Calculated properties

* TiPb2S6 (space group No. 164), biaxial ε_∥ = +1.5%, (0001) plane: PBE0 (remark: doubtful: the step to a band edge, which was taken from another method's bands, may not hold here) calculated band gap 1.3 eV
* VWSb2 (space group No. 164): DFT (r2SCAN) density of states at the Fermi level 1.115 states/eV per atom, mean Fermi velocity 2.355 10⁵ m/s, spin polarisation near the Fermi level -13.19 %, largest spin moment on one atom 1.904 μB
* anhydrous calcium sulfate (CaSO4) (space group No. 216), -2% uniaxial strain parallel to [111]: DFT (r2SCAN) volume 25 Å³/atom; vs lab value: unstrained CaSO4 (Cmcm): volume 12.73 Å³/atom (diffraction)
* CdCuO2 (space group No. 115): DFT (LDA) volume 11 Å³/atom